Simulation summary

[r2SCAN meta-GGA] BiScInN3 (space group I4mm): density of states N(E) averaged over approximately EF ± 0.2 eV = 0.070 states/eV per atom
[GGA-PBEsol] NiTi2 (space group P-3m1, No. 164): formation enthalpy = -0.1 eV/atom [measured: NiTi2 (cubic, Fd-3m): formation enthalpy -80.8 kJ/mol (298 K)]
[HSE06@PBE] Be2C (beryllium carbide) (space group Fm-3m, No. 225), (001) biaxial strain, ε = -1.6%: calculated band gap Eg = 1.8 eV
[GGA-PBEsol] Al3CoCuPt (space group P4mm, No. 99): density of states N(E) averaged over approximately EF ± 0.2 eV = 0.332 states/eV per atom, spin polarization P close to the Fermi level = 5.11 %, maximum site-projected spin moment = 0.527 Bohr magnetons
[GGA-PBEsol] ordered AlP0.25As0.25Sb0.5 (space group I-42m, No. 121): harmonic mean of the directional hole effective masses = 0.214 mₑ, GH = 34.28 GPa, Young's modulus (Voigt–Reuss–Hill average) = 87.34 GPa, elastic constant C11 = 96.25 GPa, elastic constant C12 = 48.61 GPa
[HSEsol] AgBr4Cu3 (space group Pm-3m, No. 221): calculated band gap Eg = 1.6 eV
[MACE-MPA-0 (machine-learned potential)] N2VW (space group P-6m2, No. 187): GH = 154.3 GPa, Young's modulus (Voigt–Reuss–Hill average) = 401.5 GPa, elastic constant C11 = 578.3 GPa, elastic constant C12 = 274.6 GPa, elastic constant C13 = 184.8 GPa, elastic constant C33 = 586.6 GPa
[GGA-PBEsol] epsilon-titanium hydride (space group I4/mmm, No. 139): phonon-induced electrical resistivity parallel to the basal plane at 300 K = 24.20 μΩ-cm, phonon-limited resistivity along the c axis at 300 K = 22.27 μΩ-cm, electron-phonon coupling strength λ = 0.249, 300 K electron mean free path = 7.397 nm [measured: TiH2 (Fm-3m): resistivity 71 μΩ cm (polycrystal, 298 K, AC impedance at 10 Hz)]
[GGA-PBEsol] Al2GaN3 (space group P-3m1, No. 164): bulk modulus = 253 GPa
[DFT-LDA] SiC (silicon carbide) (space group P-6m2, No. 187), (0001) biaxial strain, ε = -0.5%: E_strained − E_unstrained = 1.575 meV/atom, average in-plane normal stress (+ tensile, − compressive) = -3.803 GPa
[WC] Al2Ta3W3 (space group R32, No. 155): density of states N(E) averaged over approximately EF ± 0.2 eV = 0.839 states/eV per atom
[PET-OMAD-S (machine-learned potential)] zinc-blende SnC (space group F-43m): volume = 16 Å3/atom
[GGA-PBEsol] Ba2InO6V (space group Fm-3m, No. 225): formation enthalpy = -2.6 eV/atom
[GGA-PBEsol] wurtzite aluminum phosphide: bulk modulus = 87 GPa [measured: AlP (F-43m): bulk modulus 95 GPa]
[WC] CoGa3 (space group P4/mmm, No. 123), using the CoAl3 cell parameters: density of states N(E) averaged over approximately EF ± 0.2 eV = 0.508 states/eV per atom, Fermi velocity averaged over the Fermi surface = 6.057 10⁵ m/s
[GFN1-xTB (tight binding)] Al2PAs (space group P3m1), +1.2% biaxial strain in the (11-20) plane: volume = 22 Å3/atom
[GGA-PBEsol] B1 lead selenide, +3% strain applied along the [001] axis (remark: without LO-TO splitting): highest Γ-point phonon frequency = 56 cm^-1 [measured: unstrained PbSe (Fm-3m): zone-centre TO phonon 5.4 meV (far-infrared reflection)]
[revTPSS] ordered GaP0.5As0.5 (space group P3m1, No. 156): calculated band gap Eg = 1.0 eV [measured: GaP0.5As0.5 (alloy, F-43m): band gap 2.0 eV (300 K)]
[GGA-PBEsol] hcp hafnium (space group P63/mmc, No. 194), (0001) biaxial strain, ε = +1%: lattice strain perpendicular to the (0001) planes = -0.677 %
[GGA-PBE] β1-trinickel silicide, -0.8% strain applied along the [111] axis: Fermi velocity averaged over the Fermi surface = 1.622 10⁵ m/s, E_strained − E_unstrained = 0.714 meV/atom, uniaxial tensile stress (negative in compression) = -2.643 GPa
[GGA-PBE] AsB3N2 (space group I-4m2, No. 119), -2% strain applied along the [100] axis: calculated minimum vertical band gap = 0.665 eV
[PET-OMAD-S (machine-learned potential)] NaLi7Se4 (space group P-43m): formation enthalpy = -1.2 eV/atom
[r2SCAN meta-GGA] C2SiW (space group P-4m2, No. 115): formation enthalpy = 0.4 eV/atom
[GGA-PBEsol] cubic boron arsenide, (001) biaxial strain, ε = +2.4%: CBM effective mass = 0.30 mₑ